Calculated properties

Task: estimate the HSE06+D3 result for CNH6F in R3m, No. 160 ((0001) in-plane biaxial strain of +0.5%).
Answer: theoretical Eg 8.00 eV

Task: estimate the HSE06 result for CdSrC2N4 in R-3m, No. 166 (2/2 superlattice).
Answer: theoretical Eg 3.74 eV

Task: estimate the HSE06 result for 8H-ZnS in P63mc (-3.6% biaxial strain in the (10-10) plane).
Answer: theoretical Eg 3.35 eV
When unstrained ZnS (8H, P63mc) is measured, the band gap is 3.83 eV.

Q: What does HISS give for VLi3Se2Te2 in Cmm2, No. 35?
A: The theoretical Eg is 2.38 eV.

Q: What does HSE06 give for SnSi4Ge in Cm, No. 8 (remark: doubtful)?
A: The theoretical Eg is 0.28 eV.

Q: What does PBEsol+U give for Cu3N in Pm-3m (+0.75% biaxial strain in the (001) plane)?
A: The theoretical Eg is 0.42 eV.
Experiment gives unstrained Cu3N (anti-ReO3, Pm-3m) an optical gap of 1.92 eV (UV-vis absorption).

Task: estimate the HSE06 result for B3As2Sb in I-4m2 (at 10 GPa).
Answer: theoretical Eg 1.41 eV

Q: What does PBEsol+D3 give for BaSrTeBr2 in P2/m?
A: The theoretical Eg is 2.82 eV.

Task: estimate the HSE06 result for NiNbTe in P3m1 (on the lattice of NiSbTe).
Answer: theoretical Eg 0.00 eV

Task: estimate the HISS result for CdPb2SeS2 in C2/c, No. 15.
Answer: theoretical Eg 1.31 eV

Task: estimate the HSE06 result for Zn2MgO3 in P3m1, No. 156.
Answer: theoretical Eg 2.84 eV
Experiment gives Zn2MgO3 (alloy, P63mc) a band gap of 3.99 eV (film, optical transmission).

Q: What does DD-r²SCANH give for MgKBO3 in C2/c, No. 15?
A: The theoretical Eg is 8.48 eV.

Q: What does LDA (VWN) give for rhombohedral graphite (C) in R-3m (at 1 GPa)?
A: The theoretical Eg is 0.00 eV.
Experimentally, C (diamond, Fd-3m) at ambient pressure has a band gap of 5.48 eV (0 K).

Q: What does HSE06 give for monoclinic Cu2GeS3 in Cc?
A: The theoretical Eg is 1.35 eV.
When it is measured, the band gap is 1.65 eV (powder, 295 K, quantum-efficiency edge).

Q: What does PBEsol give for SrSc2TiO6 in P-3m1 (on the lattice of SrSc2HfO6)?
A: The theoretical Eg is 1.70 eV.

Task: estimate the r²SCAN+rVV10 result for MoNiGa in Imma.
Answer: theoretical Eg 0.00 eV

Task: estimate the HSEsol+SOC result for Y3GaAlSb5 in R3m.
Answer: theoretical Eg 0.55 eV

Q: What does HSE06 give for ScInS2 in R3m?
A: The theoretical Eg is 0.88 eV.

Task: estimate the DD-RSH-CAM+SOC result for TlLi2I3 in P-4m2, No. 115 (under 4 GPa).
Answer: theoretical Eg 3.33 eV

Task: estimate the HSE06 result for FeMn in P-6m2, No. 187.
Answer: theoretical Eg 0.00 eV

Task: estimate the GW (G0W0 from r²SCAN) result for AlAuSe2 in P42/m, No. 84.
Answer: theoretical Eg 4.22 eV

Task: estimate the r2SCAN result for VCsS2 in C2/c, No. 15 (using the CsVSe2 cell parameters).
Answer: theoretical Eg 0.00 eV

Q: What does HSE06 give for Sn2V5Zr in P-4m2, No. 115?
A: The theoretical Eg is 0.00 eV.

Q: What does evGW@r²SCAN give for AlLaBr6 in Fm-3m, No. 225?
A: The theoretical Eg is 5.76 eV.

Task: estimate the PBEsol result for wurtzite BeO in P63mc (+1.8% shear strain between [11-20] and [0001]).
Answer: theoretical Eg 7.43 eV
In the lab, unstrained BeO (P63mc) shows a band gap of 10.4 eV.

Q: What does r²SCAN+SOC give for In2Hf2N in R-3m, No. 166 (using the Ti2In2N cell parameters)?
A: The theoretical Eg is 0.00 eV.

Task: estimate the optB86b-vdW result for vanadium disulfide in P63mc, No. 186 (remark: not the ground state; doubtful).
Answer: theoretical Eg 0.00 eV

Task: estimate the r²SCAN+rVV10 result for Al2GeSe in I-42d, No. 122.
Answer: theoretical Eg 1.48 eV

Task: estimate the r2SCAN result for Cu2AgSr in R-3m, No. 166.
Answer: theoretical Eg 0.00 eV

Q: What does HSE06 give for Pd2SiGeS6 in Cm, No. 8?
A: The theoretical Eg is 2.32 eV.

Task: estimate the HSE06 result for AgBa2 in P-3m1, No. 164.
Answer: theoretical Eg 0.00 eV

Task: estimate the SCAN result for GaSiCN in P3m1, No. 156 (using the AlSiCN cell parameters).
Answer: theoretical Eg 3.70 eV